HSE06 predicts that a 2D form of ordered InSe0.5S0.5 [P3m1] (2 layers thick) has an electron affinity of 4.2 eV.
HSE06@PBE predicts that K2NaAlAs2(010) [Ibam] (film thickness 15.1 Å) has an electron affinity of 1.1 eV.
HSE06 predicts that InGa2PAs2(11-20) [P3m1] (film thickness 6.1 Å) has an electron affinity of 4.6 eV.
PBE+D3(BJ) predicts that a 2D form of WSeTe [Pnma] (2 layers thick) has an electron affinity of 3.7 eV.
HSE06@PBE predicts that rhombohedral germanium monoselenide(11-20) [R3m] (film thickness 15.7 Å) has an electron affinity of 4.0 eV. When GeSe (Pnma) is measured, the electron affinity is 4.27 eV (ionisation energy less the band gap).
rev-vdW-DF2 gives a 2D form of ordered W0.5Mo0.5Se2 [Pmmn] (3 layers thick) an electron affinity of 4.2 eV.
PBE predicts that the (11-20) face of LaYO3 (lanthanum yttrium oxide) [P3m1] (film thickness 7.6 Å) has an electron affinity of 1.4 eV.
HSE06 gives ordered Sc0.5Al0.5N(010) [Pna2_1] (film thickness 6.8 Å) an electron affinity of 1.7 eV.
PBE+D3(BJ) predicts that a 2D form of ordered Hf0.5Zr0.5PCl [Pm] (2 layers thick) (remark: doubtful) has an electron affinity of 5.4 eV.
PBEsol gives InAl2P2As(11-20) [P3m1] (film thickness 8.0 Å) an electron affinity of 4.2 eV.
PBE+D3(BJ) gives ordered LiCl0.5Br0.5(110) [P4/mmm] (film thickness 10.7 Å) an electron affinity of 1.4 eV.
r2SCAN+D3(BJ) gives a 2D form of ordered Hf0.5Zr0.5SnS4 [Pm] (1L nanosheet) an electron affinity of 5.3 eV.
r2SCAN+D3(BJ) gives Sc4AlGaN6(010) [C2/m] (film thickness 9.2 Å) an electron affinity of 2.2 eV.
HSE06@PBE gives a 2D form of γ-indium monoselenide (3 layers thick) an electron affinity of 4.4 eV. As measured, InSe (layered, R3m) has an electron affinity of 4.45 eV (few layers).
HSE06@PBE gives a sheet of In2TeSe [P63mc] (2 layers) (remark: doubtful) an electron affinity of 4.1 eV.
PBE predicts that ordered Hf0.5Ti0.5O2(100) [C2] (film thickness 4.9 Å) has an electron affinity of 4.3 eV.
r2SCAN+rVV10 predicts that ordered LiGa0.5Al0.5O2(010) [C2/m] (film thickness 7.1 Å) has an electron affinity of 2.9 eV.
r2SCAN gives Li3PS2Se2(100) [P-42_1m] (film thickness 15.4 Å) an electron affinity of 4.0 eV.
vdW-DF-C09 predicts that a 2D form of ordered Sb2S1.5Te1.5 [Cm] (2 layers thick) (remark: doubtful) has an electron affinity of 4.1 eV.
LDA predicts that the (10-10) surface of wurtzite MgTe [P63mc] (8.0 Å film) has an electron affinity of 3.9 eV.
r2SCAN+D4 predicts that a sheet of Sb2SeTe2 [R3m] (3 layers) (remark: doubtful) has an electron affinity of 4.1 eV.
PBE predicts that Na3As-type sodium phosphide(0001) (film thickness 8.8 Å) has an electron affinity of 2.2 eV.
r2SCAN predicts that BaPI(010) [Cc] (film thickness 5.1 Å) (remark: doubtful: the cells may differ in a second way, such as a distortion that only some of them made, so their differences needn't come from the stated change) has an electron affinity of 2.5 eV.
HSE03 predicts that a 2D form of Tl2HF (remark: doubtful) has an electron affinity of 3.1 eV.
HSE06@PBE gives a 2D form of In3Ga3Se2Te4 [Cm] (1L nanosheet) (remark: doubtful) an electron affinity of 3.7 eV.
PBE predicts that chalcopyrite copper aluminum telluride(110) (film thickness 8.6 Å) has an electron affinity of 4.0 eV.
PBE gives a 2D form of Sn2ZrPtS8 an electron affinity of 5.3 eV.
HSE06@PBE predicts that a 2D form of BN (boron nitride) [P-6m2] (3 layers thick) has an electron affinity of 0.9 eV. Measurements on BN (cubic, F-43m) find an electron affinity of -0.3 eV.
LDA gives cubic boron phosphide(110) (film thickness 6.4 Å) an electron affinity of 5.4 eV.
HSE06@PBE predicts that a 2D form of MoSeTe [P6_3mc] (2 layers thick) (remark: doubtful) has an electron affinity of 3.1 eV.
PBE predicts that Al3As2Sb(11-20) [P3m1] (film thickness 8.3 Å) has an electron affinity of 4.1 eV.
PBE gives wurtzite gallium(III) phosphide(11-20) [P6_3mc] (film thickness 7.7 Å) an electron affinity of 3.7 eV. Experimentally, GaP (cubic, F-43m) has an electron affinity of 4 eV.